ordered MgS0.5Se0.5 [P-4m2] (+1.6% [001] uniaxial strain, lateral dimensions fixed) was studied in DFT (PBEsol), where its ⟨dNN⟩ equals 2.500 Å, its shortest Se–neighbor distance in the first coordination shell equals 2.566 Å and its distance from Se to its farthest first-shell neighbor equals 2.566 Å.
When HfSiTe (P4/nmm) is measured, the volume is 21.84 Å³/atom (diffraction). hafnium silicon telluride [P4/nmm] was studied in r2SCAN+rVV10, where its volume equals 22 A^3/atom.